Calculations on orthorhombic ordered In$_{0.25}$Ga$_{0.5}$Al$_{0.25}$Sb$_{0.75}$As$_{0.25}$ [Amm2] with DFT-r2SCAN yield a mean bond length at the As site for 4-fold coordination of 2.579 Å.
With DFT-PBEsol, we obtain for tetragonal Ag$_{2}$AlBS$_{4}$ [I$\bar{4}$] (-0.75% biaxial strain in the (001) plane) a lowest q = 0 optical phonon frequency ν$_{opt}$ (minus sign if imaginary) of 35.81 1/cm, a mean high-frequency relative permittivity of 7.066, an orientationally averaged refractive index in the long-wavelength limit of 2.658 and a birefringence Δn (n$_{e}$ − n$_{o}$) of -0.088.
Calculations on tetragonal Ti$_{2}$MoCu [P4/mmm] with PET-OMat-S (machine-learned potential) yield a G$_{Hill}$ of 36.98 GPa, an aggregate Young's modulus Y (VRH) of 101.9 GPa, a C$_{11}$ of 209.3 GPa, a C$_{12}$ of 128.2 GPa, a C$_{13}$ of 92.61 GPa and a C$_{33}$ of 206.3 GPa.
Experiment gives ZnO (P63mc) a volume of 11.80 Å³/atom (diffraction). Calculations on wurtzite ZnO with DFT-PBEsol yield a V/N of 11.9 Å³/atom.
Calculations on orthorhombic ordered ZnS$_{0.4}$Se$_{0.6}$ [Imm2] (-2.4% uniaxial strain along [010]) with MACE-MPA-0 (machine-learned potential) yield an elastic strain energy of 3.259 meV/atom and a uniaxial tensile stress (negative in compression) of -1.967 GPa.
Calculations on trigonal NbSn$_{3}$S$_{8}$ [P$\bar{3}$m1] with rVV10 yield a V/N of 23.2 Å³/atom.
With DFT-PBEsol, we obtain for rhombohedral AlBN$_{2}$ [R3m] (+1.6% uniaxial strain along [0001]) a V/N of 8.3 Å³/atom.
With optB88-vdW, we obtain for InGa3P2As2 [P3m1] (at 4 GPa) a calculated E$_{g}$^dir of 0.440 eV.
Measurements on CrSiTe3 (R-3) find an ordered moment of 2.86 μB (layered rhombohedral, single crystal, for Cr, 2 K, dc magnetization). Calculations on rhombohedral CrSiTe$_{3}$ [R$\bar{3}$] with r2SCAN+D3(BJ) yield a highest spin moment of any atom of 3.313 μ_B.
Calculations on tetragonal Hf$_{2}$IrPtCu$_{2}$Al$_{2}$ [P$\bar{4}$m2] with DFT-PBEsol yield a lowest q = 0 optical phonon frequency ν$_{opt}$ (minus sign if imaginary) of 32.57 1/cm, a phonon-induced electrical resistivity parallel to the basal plane at room temperature of 94.78 μΩ·cm, a phonon contribution to the c-axis resistivity at room temperature of 95.19 μΩ·cm, an electron-phonon coupling constant λ of 1.156 and an electronic mean free path ℓ at room temperature of 1.826 nm.
Calculations on AuCa2N [R3m, rhombohedral] with DFT (LDA) yield a m$_{e}$* of 0.11 m₀.
With DFT-r2SCAN, we obtain for M'-type YTaO$_{4}$ (-1.5% biaxial strain in the (010) plane, other dimensions held) a lowest q = 0 optical phonon frequency ν$_{opt}$ (minus sign if imaginary) of 125.9 1/cm, a mean high-frequency relative permittivity of 4.327 and an orientationally averaged refractive index in the long-wavelength limit of 2.080.
Calculations on hexagonal HgScAu$_{2}$Si$_{2}$ [P$\bar{6}$m2] with DFT (LDA) yield a density of states within about 0.2 eV of the Fermi energy of 0.313 states/eV per atom.
Calculations on orthorhombic ordered InAs$_{0.25}$Sb$_{0.75}$ [Pmm2] (-2% biaxial strain in the (001) plane) with DFT-PBEsol yield a lowest q = 0 optical phonon frequency ν$_{opt}$ (minus sign if imaginary) of 33.24 1/cm.
With PET-OMat-S (machine-learned potential), we obtain for monoclinic In$_{3}$Al$_{2}$GaSb$_{6}$ [C2/m] a formation energy per atom of 0.05 eV/atom.
Calculations on rhombohedral MgSc$_{2}$HfO$_{6}$ [R$\bar{3}$] with DFT-HSE06 (remark: without LO-TO splitting) yield a top zone-centre optical mode of 666 1/cm.
Calculations on CaSiN2 [I-42d] with PET-OMAD-S (machine-learned potential) yield a formation energy per atom of -1.39 eV/atom.
With PET-OMAD-S (machine-learned potential), we obtain for orthorhombic TiNbGe [Pmmn] a bulk modulus of 141 GPa.
Calculations on Ti3Ga [P63/mmc] (on the lattice of Ti3Sn) with DFT-r2SCAN (remark: without LO-TO splitting) yield a top zone-centre optical mode of 253 1/cm.
With DFT-HSE06, we obtain for L10 TiIr a density of states within about 0.2 eV of the Fermi energy of 0.590 states/eV per atom and an average v$_{F}$ of 5.693 10⁵ m/s.
Calculations on monoclinic Zn$_{2}$OS [Cm] with SevenNet-l3i5 (machine-learned potential) yield a V/N of 15.8 Å³/atom.
With DFT-PBEsol, we obtain for rhombohedral Ba$_{2}$TiSnS$_{6}$ [R$\bar{3}$] a formation energy per atom of -1.38 eV/atom.
With DFT-HSE06, we obtain for rhombohedral AuInSn [R$\bar{3}$m] a density of states within about 0.2 eV of the Fermi energy of 0.312 states/eV per atom.
With DFT-r2SCAN, we obtain for tetragonal Hf$_{8}$Rh$_{2}$AgAu [I4/mmm] (-1% biaxial strain in the (110) plane) a lowest q = 0 optical phonon frequency ν$_{opt}$ (minus sign if imaginary) of 56.74 1/cm.
Calculations on In2Al2PSb3 [Pmm2] with PET-OMat-S (machine-learned potential) yield a V/N of 30.5 Å³/atom.
With GAM, we obtain for LiRhIn2 [Fm-3m] a V/N of 17.8 Å³/atom.
Calculations on orthorhombic Cu$_{3}$TaSe$_{2}$Te$_{2}$ [Cmm2] with GW (G₀W₀@r2SCAN) yield a calculated bandgap of 1.97 eV.
Calculations on cubic Ba$_{2}$ZrPbO$_{6}$ [Fm$\bar{3}$m] with LDA (VWN) (remark: doubtful) yield a direction-averaged hole mass m$_{h}$ (harmonic mean) of 1.242 m₀.
Measurements on unstrained ZnSnSb2 (chalcopyrite, I-42d) find a band gap of 0.4 eV (298 K). Calculations on chalcopyrite-type ZnSnSb$_{2}$ (-3% uniaxial strain along [110], other dimensions held) with DFT-HSE06 yield a calculated E$_{g}$^dir of 0.475 eV.
With HSE06+D3(BJ), we obtain for orthorhombic CuS [Pmmn] a density of states within about 0.2 eV of the Fermi energy of 0.554 states/eV per atom and an average v$_{F}$ of 5.029 10⁵ m/s.
Calculations on tetragonal ordered Mg$_{2.5}$Cd$_{0.5}$Zn$_{2}$Sn [I4/mmm] (+2.4% biaxial strain in the (001) plane) with DFT-PBEsol yield a V/N of 19.8 Å³/atom.
With DFT-PBEsol, we obtain for tetragonal Au$_{2}$CuZn [P4/mmm] a V/N of 14.7 Å³/atom.